crystal, space group, case, functional, remark, result, observed
ordered Ge0.2Si0.8, R3m, "(0001) plane strained biaxially by +1.5%, remaining dimensions unchanged", PBE, -, calculated direct band gap 1.051 eV, -
InScGeS, P3m1, -, r²SCAN+rVV10, without LO-TO splitting, top zone-centre optical mode 289 cm-1, -
FeKSe2, C2/c, -, PBEsol, -, volume per atom 25.6 Å^3/atom, -
V3Ge, P6_3/mmc, -, r2SCAN, -, volume per atom 13.5 Å^3/atom, V3Ge (Pm-3n): volume = 13.55 Å³/atom (diffraction)
Al3GaP2As2, Pm, biaxially strained by -1% in the (001) plane, LDA+SOC, -, calculated direct band gap 1.216 eV, -
anatase TiO2, I4_1/amd, -, GW (G₀W₀@PBEsol), -, calculated E_gap 3.68 eV, "band gap = 3.2 eV (anatase, bulk value)"
Mo2NbCN2, P-6m2, -, PET-OMAD-S (machine-learned potential), -, volume per atom 10.2 Å^3/atom, -
BVC2, P6_3mc, -, PET-OMat-S (machine-learned potential), without LO-TO splitting, top zone-centre optical mode 746 cm-1, -